First-principles data

* MgCd2Zn3O6 (magnesium cadmium zinc oxide) [Cm]: MACE-MPA-0+D3(BJ) (machine-learned potential) lowest zone-centre optic mode frequency (negative when imaginary) 51.34 cm⁻¹
* Mo6C5 [C2/m]: LAK calculated energy band gap 0.00 eV
* Tl2CdSnTe4 [I-42m], -0.75% uniaxial strain along [110]: DFT-PBE atomic volume 34.4 A^3/atom [lab value: unstrained Tl2CdSnTe4 (I-42m): volume 32.02 Å³/atom (175 K, diffraction)]
* ScInGa2O6 (scandium indium gallium oxide) [Cm], under biaxial strain of +1% in the (001) plane: MACE-MPA-0 (machine-learned potential) atomic volume 12.7 A^3/atom